[r²SCAN] HP3-S2Si, -4.5% strain applied along the [100] axis (remark: without LO-TO splitting): highest zone-center phonon = 548 cm⁻¹; vs experimental value: unstrained S2Si (bulk chain structure of edge-sharing tetrahedra, Ibam): highest zone-centre phonon = 630 cm⁻¹ (Raman)